First-principles data

[MN15] RbNaMg₂As₂ (No. 99): calculated band-gap energy = 2.6 eV
[DFT-PBEsol] WPtAg (No. 129), +2.4% equibiaxial strain in (001), other strain components zero (remark: without LO-TO splitting): highest-frequency Γ mode without LO–TO splitting = 208 cm⁻¹
[r2SCAN+rVV10] MnPtNi₄ (No. 65), [100] axis strained uniaxially by -1.5%: DOS near E_F (about ±0.2 eV) = 0.716 states/eV per atom, near-E_F spin polarization = -49.83 %, maximum local spin moment = 3.777 Bohr magnetons
[PET-OMat-S (machine-learned potential)] CoWN₂ (No. 186) (remark: not the ground state): Voigt–Reuss–Hill shear modulus = 108.3 GPa, VRH Young's modulus = 284.1 GPa, elastic stiffness c11 = 464.5 GPa, elastic stiffness c12 = 141.2 GPa, elastic stiffness c13 = 136.4 GPa, elastic stiffness c33 = 505.6 GPa
[DFT-PBEsol] Ti3Pd2Zn (P4mm): bulk modulus B = 150 GPa
[DFT-r2SCAN] TiVGe₂Si₂ (No. 22), with the lattice vectors of TiNbGe₂Si₂: electron-phonon coupling constant λ = 0.291, conduction-electron mean free path at room temperature = 10.05 nm
[DFT-PBEsol] Ta3In (Cmmm): volume = 18 Å³ per atom
[DFT-PBEsol] Ba₂La₂InGa₃Al₄ (No. 107), with the lattice vectors of Ba₂Sr₂InGa₃Al₄: lowest Γ-point phonon frequency excluding acoustic modes (imaginary reported as negative) = 58.55 cm⁻¹
[PET-MAD-S 1.6 (machine-learned potential)] Zr₃ZnAl₂ (No. 123) (remark: without LO-TO splitting): highest-frequency Γ mode without LO–TO splitting = 311 cm⁻¹
[DFT (LDA)] cobalt monoboride (CoB) (No. 194) (remark: without LO-TO splitting): highest-frequency Γ mode without LO–TO splitting = 797 cm⁻¹
[mBJ] Cd2Hg3STe4 (Cm), -1.6% uniaxial strain along [010]: calculated band-gap energy = 0.4 eV
[DFT-PBEsol] Y₂AuGe (No. 38): ΔH_f = -0.9 eV per atom
[DFT-HSE06] tetragonal barium tungstate, shear strain of +2.4% between the [110] and [001] directions: calculated minimum direct band gap = 6.463 eV, ΔE vs. the undeformed cell = 0.831 meV atom⁻¹, stress in shear = 0.647 GPa
[DFT-PBEsol] Bi₂SO₆ (No. 68): static dielectric constant ε_0 = 44
[DFT-PBEsol] FrNa₃I₄ (No. 65): effective mass of electrons = 0.29 m0
[DFT-r2SCAN] Ir₆Ge₂Si (No. 174): volume = 15 Å³ per atom
[DFT-PBEsol] cubic TiS2 (Fd-3m): volume = 19 Å³ per atom [experiment: TiS2 (C2/m): volume 39.12 Å³/atom (diffraction)]
[r2SCAN+SOC] HfTi₃Zn₂ (No. 99): ΔH_f = -0.2 eV per atom
[rMS-RPBEl] Sn₂SeTe (No. 25): calculated band-gap energy = 0.0 eV
[DFT-r2SCAN] CsZnInF₆ (No. 149): volume = 19 Å³ per atom
[DFT-HSE06] In₃AlSb₄ (No. 6): volume = 34 Å³ per atom
[r2SCAN+D3(BJ)] Ca₂Rh₃Zn (No. 166): DOS near E_F (about ±0.2 eV) = 0.721 states/eV per atom
[HSEsol+SOC] Ti₂RhC (No. 194): DOS near E_F (about ±0.2 eV) = 0.344 states/eV per atom
[DFT-HSE06] Hf₃B₄ (No. 71): volume = 12 Å³ per atom